crystal & symmetry & case & theory & remark & result & measured \\
\hline
Nb5Si2P & Fmmm & - & rev-vdW-DF2 & - & density of states within about 0.4 eV of the Fermi level 0.520 states/eV per atom & - \\
CsZnTlF$_{4}$ & Fmm2, orthorhombic & - & SevenNet-l3i5+D3(BJ) (machine-learned potential) & - & volume 18.6 Å³ per atom & - \\
YPtSi & Pnma, orthorhombic & - & r2SCAN & - & density of states within about 0.4 eV of the Fermi level 0.370 states/eV per atom & - \\
MgCdSSe & Cm & neutral O interstitial, 36-atom cell, from the pure elements & r2SCAN & - & formation energy -0.72 eV & - \\
CuAgCdSiS2Te2 & C2 & - & LDA+U & doubtful: it includes the strain energy of another functional's geometry & energy of mixing from Cu2CdSiS2Te2 and Ag2CdSiS2Te2 in the Fmm2 structure -2.624 meV/atom & - \\
MgPbSSe & P-6m2 & (11-20) surface, 10.0 Å film & SCAN+rVV10 & - & electron affinity 4.06 eV & - \\
RbGaCr$_{2}$O$_{8}$ & C2/m, monoclinic & - & HISS & - & calculated widest gap near the Fermi level 4.381 eV; calculated gap between filled and empty levels 4.381 eV & - \\
SrLaO$_{4}$ & Cm, monoclinic & (010)-oriented surface, t$_{film}$ = 8.1 Å & BLYP & - & work function 3.78 eV & - \\
Ta2Ge & I4/mcm & (101) surface, 10.0 Å film & vdW-DF3-opt2 & - & density of states within about 0.2 eV of the Fermi level 0.760 states/eV per atom & - \\
MgCdS$_{2}$ & R3m, rhombohedral & (11$\bar{2}$0)-oriented surface, t$_{film}$ = 4.1 Å & r2SCAN & - & electron affinity 3.39 eV & - \\
GdMnGe$_{2}$O$_{7}$ & Cmme, orthorhombic & oxygen-site selenium (next to 2 Ge), substituted fraction x = 1/28 & PBEsol+DMFT & - & largest lasting moment of a d shell in the paramagnet 3.921 μB; largest instantaneous moment of a d shell 3.995 μB & - \\
GaAl$_{2}$N$_{3}$ & Cc, monoclinic & (010)-oriented surface, t$_{film}$ = 4.7 Å & r²SCAN+rVV10+SOC & - & electron affinity 3.58 eV & - \\
Rb2CdFCl3 & Immm & - & PBEsol & without LO-TO splitting & highest zone-center phonon frequency 356 cm⁻¹ & - \\
LaI3 & Cmcm & - & r²SCAN+D4 & - & volume 40.0 Å³ per atom & - \\
CuInTe$_{2}$ & Pmn2$_{1}$, orthorhombic & (100)-oriented surface, t$_{film}$ = 4.4 Å & HISS+SOC & - & calculated band gap 1.68 eV & bulk CuInTe2 (I-42d): band gap 0.95 eV \\
BaAl2Ge2 & I4/mmm & (101) surface, 4.0 Å film & EV93 & - & work function 3.79 eV & - \\
Ba4Cu8Te3Se5 & Pm & - & r2SCAN & - & hole mass (harmonic mean over directions) 0.410 m_e & - \\
Ba$_{8}$ZnGa$_{2}$ & C2/m, monoclinic & - & PBEsol & - & density of states within about 0.4 eV of the Fermi level 1.018 states/eV per atom; shear modulus (Hill average) 9.42 GPa; Young's modulus (Hill average) 23.45 GPa; Poisson's ratio (Hill average) 0.244; longitudinal speed of sound in a polycrystal 2.377 km/s; transverse speed of sound in a polycrystal 1.383 km/s & - \\
Ba$_{2}$CdTeO$_{6}$ & R$\bar{3}$, rhombohedral & - & DD-r²SCANH & - & calculated widest gap near the Fermi level 4.192 eV; calculated gap between filled and empty levels 4.192 eV & Ba2CdTeO6 (I4/m): band gap 3.3 eV (powder, diffuse reflectance) \\
VMo$_{4}$ & C2/m, monoclinic & - & r2SCAN & - & lattice constant a 12.83 Å; lattice constant b 4.400 Å; lattice constant c 2.708 Å; density 9.536 g/cm³; mean distance to the nearest neighbour 2.666 Å; β of the conventional cell 98.03 ° & - \\
In$_{3}$GaSeS$_{3}$ & Pm, monoclinic & indium-site silicon (next to 1 In and 3 S), substituted fraction x = 1/12 & r2SCAN & - & substitution energy 1.86 eV & - \\
Sn$_{3}$O$_{4}$ & Pbam, orthorhombic & neutral tin vacancy (6-fold site), supercell of 42 atoms, under tin-rich conditions & MS2 & doubtful: it includes the strain energy of another functional's geometry & formation energy 3.73 eV & - \\
Li$_{6}$TaNbO$_{8}$ & Pm, monoclinic & - & HSE06 & doubtful & hole mass (harmonic mean over directions) 3.444 m_e & - \\
Ag$_{8}$Cu & P$\bar{3}$1m, trigonal & (0001)-oriented surface, t$_{film}$ = 6.9 Å & PBEsol & doubtful & density of states within about 0.2 eV of the Fermi level 0.260 states/eV per atom & - \\